| Formula | Space group | Case | Theory | Remark | Result | experimental value |
|---|---|---|---|---|---|---|
| Mo₂S₃Te | Pm, #6 | - | r2SCAN+D3(BJ) | - | density 5.777 g/cm³; mean distance to the nearest neighbour 2.451 Å; lattice constant a 5.612 Å; lattice constant b 3.259 Å; lattice constant c 6.777 Å; β of the conventional cell 105.5 ° | - |
| PbZnGeO₄ | Pmc2₁, #26 | - | r²SCAN | - | density 7.430 g/cm³; mean distance to the nearest neighbour 2.024 Å; lattice constant a 3.421 Å; lattice constant b 9.158 Å; lattice constant c 5.838 Å; mean distance from the Zn site to its 7 nearest neighbours 2.543 Å | - |
| MoVZr | P3m1, #156 | - | r²SCAN | - | density 7.752 g/cm³; mean distance to the nearest neighbour 2.690 Å; lattice constant a 4.403 Å; lattice constant c 3.038 Å; mean distance from the V site to its 14 nearest neighbours 3.007 Å | - |
| CuGaSe2 | P42/m | - | r²SCAN | - | density 4.395 g/cm³; mean distance to the nearest neighbour 2.308 Å; lattice constant a 5.906 Å; lattice constant c 6.309 Å; mean distance from the Cu site to its 2 nearest neighbours 2.261 Å | CuGaSe2 (chalcopyrite, I-42d): density 5.56 g/cm³ |
| Cu₅Cd₂O₇ | R3m, #160 | - | r²SCAN | - | density 6.271 g/cm³; mean distance to the nearest neighbour 1.979 Å; lattice constant a 3.259 Å; lattice constant c 56.54 Å; mean distance from the Cu site to its 4 nearest neighbours 1.953 Å | - |
| Cs2SrCdCl6 | Fm-3m | -1.6% biaxial strain in the (110) plane | r²SCAN | - | density 3.532 g/cm³; mean distance to the nearest neighbour 2.861 Å; shortest distance from Cs to its first shell of neighbours 3.797 Å; longest distance from Cs to its first shell of neighbours 3.917 Å; strain normal to the (110) plane 1.503 % | - |
| VCu₂LiSeS₃ | Cm, #8 | - | HSE06 | - | density 3.296 g/cm³; mean distance to the nearest neighbour 2.249 Å; lattice constant a 7.667 Å; lattice constant b 7.823 Å; lattice constant c 6.055 Å; β of the conventional cell 92.03 ° | - |
| V₃C₂ | R-3c, #167 | - | r²SCAN | - | density 5.776 g/cm³; mean distance to the nearest neighbour 1.995 Å; lattice constant a 5.060 Å; lattice constant c 13.75 Å; mean distance from the V site to its 4 nearest neighbours 2.031 Å | - |
| InCo₃N | Pm-3m, #221 | - | r²SCAN | - | density 9.095 g/cm³; mean distance to the nearest neighbour 2.069 Å; lattice constant a 3.821 Å; mean distance from the In site to its 12 nearest neighbours 2.702 Å | a = 3.854 Å (powder diffraction) |
| Rh4NiAu | P4/mmm | - | PBEsol | - | density 13.56 g/cm³; mean distance to the nearest neighbour 2.606 Å; lattice constant a 2.698 Å; lattice constant c 11.22 Å; mean distance from the Rh site to its 12 nearest neighbours 2.675 Å | - |
| Sr₂LiPO | P4/mmm, #123 | - | HSE06 | - | density 3.738 g/cm³; mean distance to the nearest neighbour 2.462 Å; lattice constant a 4.984 Å; lattice constant c 4.098 Å; mean distance from the P site to its 12 nearest neighbours 3.326 Å | - |
| C15 V₂Ta | - | -1% uniaxial strain along [110] | r²SCAN | - | density 10.51 g/cm³; mean distance to the nearest neighbour 2.641 Å; shortest distance from V to its first shell of neighbours 2.485 Å; longest distance from V to its first shell of neighbours 2.525 Å; mean transverse strain 0.444 % | - |
| LuInO3 | Imma | - | HSE06 | doubtful: two programs disagree under PBEsol | density 8.507 g/cm³ | LuInO3 (P63cm): density 8.3 g/cm³ |
| AlSb | P6₃/mmc, #194 | - | r²SCAN | - | density 5.287 g/cm³; mean distance to the nearest neighbour 2.860 Å; lattice constant a 4.112 Å; lattice constant c 6.382 Å; mean distance from the Sb site to its 6 nearest neighbours 2.860 Å | AlSb (cubic, F-43m): density 4.26 g/cm³ (298 K) |
| InIrFeHf | F-43m, #216 | - | r²SCAN | - | density 14.09 g/cm³; mean distance to the nearest neighbour 2.746 Å; lattice constant a 6.343 Å; mean distance from the Hf site to its 8 nearest neighbours 2.746 Å | - |
| Ti₂Ru | I4/mmm, #139 | - | r²SCAN | - | density 7.161 g/cm³; mean distance to the nearest neighbour 2.646 Å; lattice constant a 3.076 Å; lattice constant c 9.643 Å; mean distance from the Ti site to its 14 nearest neighbours 2.895 Å | - |
| MnNb₅ | Cmmm, #65 | - | r²SCAN | - | density 8.583 g/cm³; mean distance to the nearest neighbour 2.696 Å; lattice constant a 4.647 Å; lattice constant b 13.48 Å; lattice constant c 3.210 Å; mean distance from the Mn site to its 8 nearest neighbours 2.734 Å | - |
| Zr2CdZn6 | P6/mmm | - | r²SCAN | - | density 7.442 g/cm³; mean distance to the nearest neighbour 2.644 Å; lattice constant a 7.520 Å; lattice constant c 3.131 Å; mean distance from the Cd site to its 14 nearest neighbours 2.987 Å | - |
| BeZn4Se2Te3 | Cm | - | HSE06 | - | density 5.350 g/cm³; mean distance to the nearest neighbour 2.458 Å; lattice constant a 21.51 Å; lattice constant b 4.147 Å; lattice constant c 5.863 Å; β of the conventional cell 105.7 ° | - |
| ZnCuHfMg | F-43m, #216 | - | r²SCAN | - | density 8.447 g/cm³; mean distance to the nearest neighbour 2.767 Å; lattice constant a 6.389 Å; mean distance from the Hf site to its 8 nearest neighbours 2.767 Å | - |
| Mn3Fe2 | P4/mmm | - | PBEsol | - | density 8.607 g/cm³; mean distance to the nearest neighbour 2.398 Å; lattice constant a 2.776 Å; lattice constant c 13.85 Å; mean distance from the Fe site to its first shell of neighbours 2.544 Å | - |
| BiTl₂YSe₄ | P2/m, #10 | - | r²SCAN | - | density 7.139 g/cm³; mean distance to the nearest neighbour 3.003 Å; lattice constant a 7.341 Å; lattice constant b 4.218 Å; lattice constant c 8.056 Å; β of the conventional cell 107.6 ° | - |
| AgTa | C2/m, #12 | - | PBEsol | - | density 14.21 g/cm³; mean distance to the nearest neighbour 2.799 Å; mean distance from Ag to its 12 nearest neighbours 2.883 Å | - |
| KBiF4 | P4/mmm | - | HSE06 | - | density 5.407 g/cm³; mean distance to the nearest neighbour 2.439 Å; lattice constant a 3.995 Å; lattice constant c 6.236 Å; mean distance from the K site to its 8 nearest neighbours 2.695 Å | - |
| Lu₃O₄Br | P4/mmm, #123 | - | r²SCAN | - | density 8.549 g/cm³; mean distance to the nearest neighbour 2.311 Å; lattice constant a 3.828 Å; lattice constant c 8.864 Å; mean distance from the Lu site to its first shell of neighbours 2.226 Å | - |
| Hf4CN3 | I4/mmm | - | r²SCAN | - | density 13.48 g/cm³; mean distance to the nearest neighbour 2.258 Å; lattice constant a 4.551 Å; lattice constant c 9.131 Å; mean distance from the Hf site to its 6 nearest neighbours 2.278 Å | - |
| PdRhYLa | Amm2, #38 | - | r²SCAN | - | density 7.882 g/cm³; mean distance to the nearest neighbour 2.834 Å; lattice constant a 4.532 Å; lattice constant b 3.838 Å; lattice constant c 10.59 Å; mean distance from the Pd site to its 9 nearest neighbours 3.007 Å | - |
| CuAuS | Cmcm, #63 | - | r²SCAN | - | density 8.727 g/cm³; mean distance to the nearest neighbour 2.309 Å; lattice constant a 3.929 Å; lattice constant b 7.004 Å; lattice constant c 8.092 Å; mean distance from the Au site to its 2 nearest neighbours 2.351 Å | - |
| CaLa2Mg | P4/mmm | - | PBEsol | - | density 4.230 g/cm³; mean distance to the nearest neighbour 3.446 Å; lattice constant a 3.996 Å; lattice constant c 8.412 Å; mean distance from the Mg site to its 8 nearest neighbours 3.364 Å | - |
| LuK₃Br₆ | C2/m, #12 | - | r²SCAN | - | density 3.489 g/cm³; mean distance to the nearest neighbour 2.901 Å; lattice constant a 13.54 Å; lattice constant b 8.025 Å; lattice constant c 8.071 Å; β of the conventional cell 123.1 ° | - |
| ZrLi₂GeN₂O₂ | Pmm2, #25 | - | r²SCAN | - | density 4.904 g/cm³; mean distance to the nearest neighbour 2.049 Å; lattice constant a 3.091 Å; lattice constant b 4.104 Å; lattice constant c 6.347 Å; mean distance from Ge to its 6 nearest neighbours 2.042 Å | - |
| Nb₂HfSi₆ | C222, #21 | - | r²SCAN | - | density 6.554 g/cm³; mean distance to the nearest neighbour 2.593 Å; lattice constant a 4.857 Å; lattice constant b 8.357 Å; lattice constant c 6.652 Å; mean distance from the Nb site to its 10 nearest neighbours 2.728 Å | - |